Calculated properties

1. intermetallic Mg7In2Ga2 (C2/m), point defect Tl_In, 1 in every 6 substituted: MS0 mean density of states in a window of roughly ±0.4 eV centred on EF 0.342 states/eV per atom
2. intermetallic BaMnAl3 (Pm-3m), neutral point defect V_Al, 40 atoms per supercell, pure elements as reference: PET-OMat-S (machine-learned potential) E_form 2.56 eV
3. Te2As2Se, two-dimensional structure: HISS ionization energy 5.38 eV
4. CoPtNi2Si5 (cobalt platinum nickel silicide) (P3m1), (11-20) facet, 3.7 Å slab: HSE06 hybrid DFT vacuum work function 4.50 eV
5. Cr3Si-type Ta3Pt, neutral point defect V_Ta, 32-atom cell, Ta-rich growth conditions: DFT (PBEsol) E_form 2.39 eV
6. In3NP2 (Imm2), point defect Si_P, 1 in every 10 substituted: MACE-MPA-0+D3(BJ) (machine-learned potential) substitution energy E_sub 1.21 eV
7. intermetallic TiNb(110) (P4/nmm), 9.2 Å slab: r2SCAN meta-GGA average distance from each atom to its closest neighbor 2.712 angstrom, height difference between the highest and lowest nuclei in the film 6.860 angstrom, closest atom–atom distance 2.700 angstrom
8. intermetallic NbFeIrAl(110) (F-43m), 6.4 Å slab: r2SCAN meta-GGA vacuum work function 4.57 eV
9. intermetallic MnCuGa(10-10) (P63/mmc), 10.6 Å slab: PBEsol+DMFT largest local d moment surviving at long times in the paramagnet 3.547 Bohr magnetons, largest instantaneous d-shell magnetic moment 3.692 Bohr magnetons
10. Ti2NiAu (P4mm), Cu substituting for Ni, 1 in 8: r2SCAN meta-GGA mean density of states in a window of roughly ±0.4 eV centred on EF 0.777 states/eV per atom
11. HfNbInC (hafnium niobium indium carbide) (P-3m1), (11-20) facet, 4.8 Å slab: HSE06 hybrid DFT (remark: doubtful: it includes the strain energy of another functional's geometry) γ_surf 2.28 J m-2
12. Hf3Zr3CoAlIn (P-6): DFT (PBEsol) reflectivity R(λ = 589 nm) 54.80 %, index of refraction at 589 nm 3.099, extinction coefficient at 589 nm 3.259, index of refraction at 193 nm 1.383, extinction coefficient at 193 nm 1.951
13. ordered W0.5Mo0.5Se0.5Te1.5 (Pmm2), point defect Sb_Te (site 1 of 3), 1 in every 12 substituted: vdW-DF2 calculated widest gap in the density of states around EF 0.497 eV, calculated energy gap between occupied and unoccupied states 0.000 eV
14. ZnIn2S4 (zinc indium sulfide) (Cm): rev-vdW-DF2 unit-cell parameter a 6.751 angstrom, length of lattice vector b 3.898 angstrom, lattice parameter c 12.51 angstrom, ρ 4.342 g/cc, average distance from each atom to its closest neighbor 2.459 angstrom, average distance from S to its 3 nearest neighbors 2.508 angstrom; vs lab value: ZnIn2S4 ((III)a layered polytype, R3m): density 4.38 g/cm³
15. MgScNi (P4/mmm): SevenNet-0 (machine-learned potential) (remark: doubtful: it relaxed to a cell whose proportions differ from the given one's by over 8%) E_f -0.28 eV atom⁻¹
16. ordered RhIn0.2Al0.8 (P4/mmm): DFT (PBEsol) second-order elastic constant C33 295.1 GPa, second-order elastic constant C44 103.2 GPa, Poisson's ratio (Voigt–Reuss–Hill average) 0.287, polycrystalline P-wave velocity 6.122 km/s, vt (polycrystal) 3.346 km/s, Debye temperature from elastic constants 463.6 K
17. Rb4Al5In (Imm2): HSE06 hybrid DFT E_f 0.00 eV atom⁻¹
18. Mg3Nb6O11 (P-3m1), As substituting for Mg (4-fold site), 1 in 6: HSE06 hybrid DFT calculated widest gap in the density of states around EF 0.942 eV, calculated energy gap between occupied and unoccupied states 0.000 eV
19. CaCdPH (P63mc), neutral point defect V_Cd, 32 atoms per supercell, pure elements as reference: DFT-LDA (remark: doubtful: it includes the strain energy of another functional's geometry) E_form 3.20 eV
20. RbNbAsO5Cl (P4/nmm), neutral Cl vacancy, 36-atom cell: r2SCAN meta-GGA maximum host-atom displacement 0.325 angstrom
21. LaCrFeP2 (lanthanum chromium iron phosphide) (I-4m2), point defect Cu_Fe, 1 in every 5 substituted: DFT (PBEsol) mean density of states in a window of roughly ±0.4 eV centred on EF 0.796 states/eV per atom, spin polarisation in the vicinity of the Fermi level -16.37 %, M_tot per cell 10.39 Bohr magnetons, maximum spin magnetic moment on a single atom 1.539 Bohr magnetons
22. Nb5Se4 (niobium selenide) (I4/m): HSE06 hybrid DFT calculated band gap 0.00 eV; vs lab value: band gap 0 eV (a metal, no gap)
23. intermetallic Sr4Zn (I4/mmm): r2SCAN+rVV10 mean density of states in a window of roughly ±0.4 eV centred on EF 1.027 states/eV per atom
24. Pd3Au3Cu2 (Immm), (100) surface, 3.9 Å film: HSE06 hybrid DFT mean density of states in a window of roughly ±0.2 eV centred on EF 0.275 states/eV per atom